{"compound": "LiYVO4", "space_group": "P-421m", "method": "r2SCAN+U", "magnetic moment [μB/atom]": 0.00}
{"compound": "GeO6Ta2", "space_group": "C2/c", "method": "DFT-PBE", "density [g/cm³]": 7.51, "energy above competing phases [meV/atom]": -2, "cohesive energy [eV/atom]": 6.78}
{"compound": "CaPbZn", "space_group": "P63mc", "method": "DFT-r2SCAN", "shear modulus [GPa]": 34.9, "Young's modulus [GPa]": 84}
{"compound": "BeF6Si", "space_group": "R-3", "method": "r2SCAN0", "formation energy [eV/atom]": -3.44}
{"compound": "Co2MnY2", "space_group": "Immm", "method": "DFT-r2SCAN", "magnetic moment [μB/atom]": 0.00}
{"compound": "rubidium hexafluorobismuthate", "space_group": "P63/mmc", "method": "DFT-HSE06", "computed band gap [eV]": 5.63}
{"compound": "Ba2BiLaO6", "space_group": "Fm-3m", "method": "DFT-HSE06", "formation energy [eV/atom]": -2.37}
{"compound": "Cu5Pd2O8", "space_group": "Immm", "method": "DFT-r2SCAN", "density [g/cm³]": 5.76, "energy above competing phases [meV/atom]": 49, "cohesive energy [eV/atom]": 4.00, "states at Fermi level [per eV per atom]": 0.24}
{"compound": "Ge2OsS2", "space_group": "P21/c", "method": "DFT-r2SCAN", "density [g/cm³]": 7.70, "energy above competing phases [meV/atom]": 97, "cohesive energy [eV/atom]": 4.57}
{"compound": "rock-salt scandium mononitride", "space_group": "Fm-3m", "system": "without spin polarization", "method": "DFT-r2SCAN", "volume [Å³/atom]": 11.4, "lab value": "ScN (Fm-3m): volume = 11.39 Å³/atom (diffraction)"}
{"compound": "Co2Li11N7", "space_group": "P1", "method": "DFT-r2SCAN", "energy above competing phases [meV/atom]": 39}
{"compound": "BaLu2O5Zn", "space_group": "P4mm", "method": "r2SCANh", "computed least direct gap [eV]": 3.73, "density [g/cm³]": 8.25, "energy above competing phases [meV/atom]": 100}